Calculated properties

* (110) LiInO2 surface (I41/amd), 7.7 Å film: HSE06@PBE calculated band-gap energy 2.83 eV; vs observed: bulk LiInO2 (tetragonal, I41/amd): band gap 4.0 eV (powder, UV-vis diffuse reflectance)